First-principles data

Within vdW-DF-C09, cubic TiPbO3 (Pmmm prior to relaxation) is found to have a volume of 12.2 Å³ per atom. As measured, TiPbO3 (P4mm) has a volume of 12.62 Å³/atom (298 K, diffraction).
η2-CuAl (biaxial ε_∥ = +2%, (001) plane) was studied in r²SCAN+D4, where its density of states within about 0.2 eV of the Fermi level equals 0.194 states/eV per atom.
Sn2SiS4 (P2_1/c, No. 14) was studied in rev-vdW-DF2, where its volume equals 24.1 Å³ per atom.
ordered Sc0.6In0.4N (I4/mmm, No. 139) was studied in SevenNet-0 (machine-learned potential) (remark: without LO-TO splitting), where its highest zone-center phonon equals 527 cm⁻¹.
InBNSb (P3m1, No. 156) was studied in SevenNet-0 (machine-learned potential) (remark: doubtful: it relaxed to a cell whose proportions differ from the given one's by over 8%), where its lowest optical phonon at the zone centre (negative if imaginary) equals 62.90 cm⁻¹.
Within SCAN, MgNiFe4O8 (R3m) (at 6 GPa) is found to have a density of states within about 0.4 eV of the Fermi level of 0.610 states/eV per atom, a spin polarisation near the Fermi level of 23.37 % and a largest spin moment on one atom of 3.811 μB.
Within PBEsol, a 2D sheet of Sn3HfSe6S2 (biaxially strained in plane by +0.75%) (remark: doubtful: the gap is so narrow that the bands may be inverted) is found to have an electron effective mass of 0.34 electron masses.
Within PBEsol, Hg2Cd5S7 (R3m, No. 160) is found to have a calculated smallest direct gap of 0.349 eV.
BaSrZr2O6 (Amm2) was studied in rigid-ion Morse (force field) (remark: doubtful), where its elastic constant C44 equals 75.59 GPa, its Poisson's ratio (Hill average) equals 0.263, its longitudinal speed of sound in a polycrystal equals 7.429 km/s, its transverse speed of sound in a polycrystal equals 4.212 km/s and its elastic Debye temperature equals 570.8 K.
A 2D sheet of SnTe (uniaxial strain of +0.75% in the sheet plane, transverse to the shortest primitive vector) was studied in PBEsol (remark: doubtful: the k-points may have missed a band edge, or a crossing of bands), where its ionization energy equals 4.04 eV.
Within r²SCAN+rVV10, In2CdGeO6 (P-6m2, No. 187) (at a pressure of 10 GPa) is found to have a density of states within about 0.2 eV of the Fermi level of 0.072 states/eV per atom.
Within MACE-MPA-0 (machine-learned potential), ordered Si0.5Ge2.5P4 (Pm, No. 6) is found to have a volume of 22.6 Å³ per atom.
Within PET-OMat-S (machine-learned potential), GdLaPt4 (F-43m) is found to have a bulk modulus of 145 GPa.
Within PW91, a 2D sheet of Ge2P2Te (biaxially strained in plane by -2.4%) is found to have a density of states within about 0.2 eV of the Fermi level of 0.365 states/eV per atom, an energy relative to the unstrained cell of 13.89 meV/atom and a mean in-plane stress, positive in tension of -4.279 N/m.
Within vdW-DF-cx, LiSnBi (F-43m) is found to have a formation energy of -0.09 eV per atom.
Within PBE, CaB2PtO6 (R-3, No. 148) is found to have a formation energy of -2.06 eV per atom.
Ti2TaMoAl12 (P4/mmm) was studied in EAM (force field) (remark: doubtful: it relaxed to a cell whose proportions differ from the given one's by over 8%), where its shear modulus (Hill average) equals 19.90 GPa, its Young's modulus (Hill average) equals 54.18 GPa, its elastic constant C11 equals 81.86 GPa, its elastic constant C12 equals 65.56 GPa, its elastic constant C13 equals 55.75 GPa and its elastic constant C33 equals 73.62 GPa.
Within PBEsol, ordered AgGa0.5Al0.5S2 (Aem2, No. 39) is found to have a density of 4.356 g/cm³, a mean distance to the nearest neighbour of 2.295 Å, a lattice constant a of 7.919 Å, a lattice constant b of 7.817 Å and a lattice constant c of 10.86 Å.
Within PET-MAD-S 1.6+D3(BJ) (machine-learned potential), beta-Mg2Si is found to have a bulk modulus of 63 GPa. Experiment gives it a bulk modulus of 55 GPa.
Al5GaP6 (P3m1, No. 156) (at the lattice parameters of GaAl5As6) was studied in PBE, where its lowest optical phonon at the zone centre (negative if imaginary) equals 59.42 cm⁻¹, its mean electronic relative permittivity equals 9.151 and its long-wavelength refractive index (mean over directions) equals 3.025.
Within optB88-vdW, Cd2SSe (R-3m) (remark: doubtful) is found to have a density of states within about 0.2 eV of the Fermi level of 0.132 states/eV per atom.
Within LDA, ordered Sc0.5In0.5N (R-3m, No. 166) (uniaxial strain ∥ [0001]: -2.25%, transverse dimensions constant) is found to have an energy relative to the unstrained cell of 7.042 meV/atom and a uniaxial stress, positive in tension of -8.706 GPa.
Pt6ZrSi6 (P6/mmm, No. 191) was studied in BLYP, where its formation energy equals -0.24 eV per atom.
Within PBE, Sn2CoPdSb4 (C2/m, No. 12) is found to have a largest spin moment on one atom of 0.000 μB.